We ran r2SCAN+rVV10 on a (010) slab of Na2MgBr4 (space group Cmmm) and found that its surface energy is 0.25 J/m².
We ran r²SCAN on ordered inverse spinel Zn2SnO4 (space group P4122) and found that its density is 6.41 g/cm³, its energy above competing phases is 6 meV/atom and its cohesive energy is 4.21 eV/atom. As measured, Zn2SnO4 (spinel, Fd-3m) has a density of 6.393 g/cm³ (X-ray density).
We ran r²SCAN on the (11-1) surface of CaSiO3 (space group C2/c) and found that its surface energy is 0.85 J/m².
When Sr2Eu2In2N (space group I41/amd) is calculated with r2SCAN+rVV10, the largest atomic moment is 6.58 μB, the magnetisation is 0.00 T, the size of the spin polarisation at Fermi level is 0.00 % and the lead of parallel spins over the best other order is -16 meV per magnetic atom.
When PbCu3Ni4V16O48 (space group C2) is calculated with r²SCAN, the formation energy is -2.19 eV per atom.
When a (110) slab of podlesnoite (BaCa2(CO3)2F2) (atoms: as cut) is calculated with r2SCAN+rVV10, the semilocal ionisation energy is 4.14 eV and the semilocal electron affinity is -1.25 eV.
We ran HSE on PbAlO(BO3) (space group Pnma) and found that its computed least direct gap is 4.16 eV.
We ran r²SCAN on a (011) slab of MoCr2C (space group Cmcm) (NSP calculation) and found that its surface energy is 3.10 J/m².
When Ba8Sr7CdTi16O48 (space group I4mm) is calculated with r2SCANh, the net magnetic moment is 0.00 μB per atom.
When the (001) surface of MgHf4N5 (space group I4/m) (slab: large) is calculated with RPBE, the adsorption energy of OH by RPBE is -1.57 eV.
We ran r2SCANh on Ag4TeS5 (space group P-1) and found that its volume is 25.4 Å³ per atom.
We ran r2SCAN+rVV10 on WB26N27 (space group Cm) and found that its formation energy is -1.27 eV per atom.
We ran r²SCAN on a (11-1) slab of ziesite (Cu2V2O7) and found that its adsorption energy of H by r2SCAN is -1.04 eV.
We ran HSE06+D3 on TiS3 (space group P21/m) and found that its computed band gap is 1.06 eV. When TiS3 (P21/m) is measured, the band gap is 0.9 eV (77 K, photocurrent spectroscopy).
When CdTa2O6 (space group Pbcn) is calculated with r²SCAN, the bulk modulus is 150 GPa.
When PrPd5Al2 (space group I4/mmm) is calculated with r²SCAN, the bulk modulus is 136 GPa.
When LiTaO3 (space group Pnma) is calculated with r²SCAN, the net magnetic moment is 0.00 μB per atom.
When SrGaN (space group P4/nmm) is calculated with r²SCAN, the density is 5.08 g/cm³, the energy above competing phases is 22 meV/atom, the cohesive energy is 3.86 eV/atom and the states at Fermi level is 0.17 per eV per atom.
When L12 Ag3Au (space group Pm-3m) is calculated with r2SCAN+rVV10, the volume is 17.0 Å³ per atom.
We ran r²SCAN on HfZr4O (space group C2/c) and found that its volume is 19.7 Å³ per atom.
When K8Pb3MgCl16 (space group C2/m) is calculated with r2SCAN+rVV10, the volume is 29.5 Å³ per atom.
We ran r2SCAN+rVV10 on In4GeTe4 (space group I-4) and found that its volume is 34.1 Å³ per atom.
When a (11-20) slab of PrMg2Ni8Pd (space group R-3m) is calculated with r²SCAN, the surface energy is 1.80 J/m².
We ran DD-r2SCANH with spin-orbit coupling on HgGa2Te4 (space group I-42m) and found that its computed band gap is 0.94 eV.
When Ba6Mn5O16 (space group Cmce) is calculated with r2SCAN+rVV10, the density is 6.09 g/cm³, the energy above competing phases is 0 meV/atom and the cohesive energy is 5.55 eV/atom.
We ran r2SCAN+rVV10 on 1T-TaSe2 (space group P-3m1) and found that its density is 8.46 g/cm³, its energy above competing phases is 32 meV/atom, its cohesive energy is 5.45 eV/atom and its states at Fermi level is 0.53 per eV per atom. As measured, it has a density of 8.569 g/cm³ (1T).
When Ag2GaBS4 (space group I-4) is calculated with r2SCAN+rVV10, the density is 4.76 g/cm³, the energy above competing phases is 10 meV/atom and the cohesive energy is 3.98 eV/atom.
When Sm8ZrPd7Sb16 (space group I-4m2) is calculated with r²SCAN, the density is 8.43 g/cm³, the energy above competing phases is 64 meV/atom and the states at Fermi level is 0.57 per eV per atom.
We ran DD-RSH-CAM with spin-orbit coupling on ZnBeO2 (space group Pna21) and found that its computed excess of the least direct gap over the band gap by DD-RSH-CAM is 0.00 eV.
When Mg3CdTe4 (space group P-4m2) is calculated with r2SCAN+rVV10, the computed least direct gap is 2.46 eV. In experiments on Mg3CdTe4 (alloy, F-43m), the band gap is 2.8 eV (film).
We ran r²SCAN on the (31-1) surface of Hf4BN2 (space group C2/m) (remark: on (31−1), N next to Hf, H to B and Hf) and found that its barrier to splitting adsorbed NH3 in r2SCAN is 0.60 eV, its transition-state energy for splitting NH3 in r2SCAN is -0.4 eV and its energy of NH3's fragments side by side in r2SCAN is -2.27 eV.
When Mo_Ta in Li2TaNbO6 (space group R3) is calculated with the study of a defect (r2SCAN, along one configuration coordinate), the width of the defect's emission band at half its height, at 300 K is 0.70 eV and the defect's Huang-Rhys factor is 12.4.